Calculated properties

r²SCAN run on chalcopyrite CuTlTe2, (110) face (remark: on (110), next to Te) finished: r²SCAN barrier height Eb for dissociative chemisorption of gaseous H2 = 1.078 eV, DFT-r2SCAN transition-state energy for bond cleavage in H2 = 1.08 eV, adsorption energy ΔE_ads of H2 dissociated into neighboring fragments, calculated with r2SCAN = 0.21 eV
HSE run on Ag3AsO4 [P-43n] finished: calculated bandgap energy = 1.24 eV; vs observed: optical gap 1.55 eV (from a Tauc plot for direct transitions, at an unstated temperature, by diffuse reflectance, on a powder)
r²SCAN run on Ga2Rh3La [P6/mmm], (21-31) face finished: vacuum work function = 4.01 eV
G₀W₀@r²SCAN run on TlBiTe2 [R-3m], start: r²SCAN finished: smallest vertical quasi-particle gap at the G₀W₀ level with an r²SCAN reference = 0.78 eV, offset of the smallest direct gap above the band gap in G0W0 starting from r2SCAN = 0.00 eV
r²SCAN run on CrHf15O32 [Cm], (100) surface finished: γ_surf = 1.31 J m-2
r²SCAN run on Rh3Ni2La [P6/mmm], (21-31) face, spin-paired calculation finished: γ_surf = 2.01 J m-2
r²SCAN+rVV10 run on Sn3Na2I8 [C2/m] finished: E_f = -0.79 eV per atom
the study of a defect in DD-RSH-CAM (in r²SCAN+rVV10's lattice) run on ScBr3 [P63/mmc], Br vacancy finished: min(ET − EV, EC − ET) for the deepest defect level in DD-RSH-CAM = 0.90 eV, anion-vacancy donor transition level below EC calculated with DD-RSH-CAM = 0.90 eV
r²SCAN run on BiPt2La2 [P4/mbm] finished: net magnetic moment μ = 0.00 μ_B/atom
RPBE run on Fe3Mo2Si [P63/mmc], (11-20) face finished: Ead of H using RPBE = -0.62 eV
r²SCAN run on TaWN [P4/nmm] finished: calculated bandgap energy = 0.00 eV
r²SCAN run on Sn7Mn5 [I4mm] finished: bulk modulus = 54 GPa
r²SCAN run on TbFe2GeN [Cmcm] finished: rigidity modulus = 78 GPa, tensile modulus = 197 GPa
r²SCAN+U run on Ni16GeSi15O48 [P1] finished: net magnetic moment μ = 0.00 μ_B/atom
r²SCAN run on Rh3BSb [P63/m], (0001) face finished: γ_surf = 1.37 J m-2
r²SCAN+rVV10 run on RuKP [P4/nmm] finished: rigidity modulus = 15 GPa, tensile modulus = 36 GPa